DFT results

Within GGA-PBE, the (001) surface of MnP-type nickel monosilicide (space group Pnma, orthorhombic) (11.0-Å-thick slab) is found to have a density of states within about 0.2 eV of the Fermi level of 0.369 states/eV per atom.

Within GGA-PBEsol, the (11-20) surface of N3Nb2Ta (space group P-6m2, hexagonal) (5.9-Å-thick slab) is found to have a density of states within about 0.2 eV of the Fermi level of 0.617 states/eV per atom.

Within GGA-PBE, a (11-20)-oriented slab of CdHgTe2 (slab thickness ca. 9 Å, Miller indices {110} referred to the underlying cubic lattice) is found to have an ionization energy of 5.05 eV.

The (0001) surface of CdSc3 (space group P63/mmc, hexagonal) (13.0-Å-thick slab) was studied in GGA-PBEsol (remark: doubtful: it includes the strain energy of another functional's geometry), where its surface energy equals 1.31 J/m2.

Within GGA-PBEsol, Cd2Ga3InS8 (space group C2, monoclinic) is found to have a hole mass (harmonic mean over directions) of 0.480 m_e and an energy of mixing from CdIn2S4 and CdGa2S4 in the Ama2 structure of -9.782 meV/atom.

PdPtTe2 (space group P21/m, monoclinic) was studied in PET-OMat-S (machine-learned potential), where its energy of formation equals -0.32 eV/atom.

An ultrathin sheet of MoS2Se2W (space group Cm, monoclinic) (2L) was studied in optB88-vdW, where its calculated smallest direct gap equals 1.491 eV. Experiment gives MoS2Se2W (alloy, P63/mmc) an optical gap of 1.74 eV (nanostructure, UV-Vis absorbance).

WMoTe4 (space group Cm) was studied in PBE+D3(BJ), where its hole mass (harmonic mean over directions) equals 1.436 m_e, its shear modulus (Hill average) equals 36.08 GPa, its Young's modulus (Hill average) equals 86.50 GPa and its Poisson's ratio (Hill average) equals 0.199.

PdPtSi (space group I-4m2, tetragonal) was studied in GGA-PBEsol, where its lowest optical phonon at the zone centre (negative if imaginary) equals 175.4 cm⁻¹.

Within vdW-DF-C09, C2Ge3Si3Sn2 (space group R3m, rhombohedral) is found to have a density of states within about 0.2 eV of the Fermi level of 0.185 states/eV per atom.

Li4Nb3O12Ta (space group R3, rhombohedral) was studied in GGA-PBEsol, where its hole mass (harmonic mean over directions) equals 2.157 m_e and its energy of mixing from LiNbO3 and LiTaO3 in the R3c structure equals 1.275 meV/atom.

AlAs3Ga2InN (space group Cm, monoclinic) was studied in GGA-PBEsol, where its volume equals 20.5 Å³/atom.

Within LDA, the (0001) surface of rhombohedral Bi (space group R-3m) (7.7 Å film) is found to have a surface energy of 0.34 J/m2. In experiments on Bi (phase not stated), the mean surface energy is 0.55 J/m² (523 K, approximate value).

An ultrathin sheet of stibnite-type bismuth sulphide (thickness 1 layer) was studied in LDA, where its hole mass (harmonic mean over directions) equals 0.610 m_e.

Aluminum at the tin position (AlSn) in Bi3Sn3Th2 (space group R-3m, rhombohedral) (sublattice concentration 1/12) was studied in r²SCAN, where its density of states within about 0.4 eV of the Fermi level equals 0.547 states/eV per atom.

Antimony at the sulfur position (SbS) (next to 3 W) in NbS2Se2W (space group P3m1, trigonal) (sublattice concentration 1/8) was studied in PBE+D3(BJ), where its density of states within about 0.4 eV of the Fermi level equals 0.492 states/eV per atom.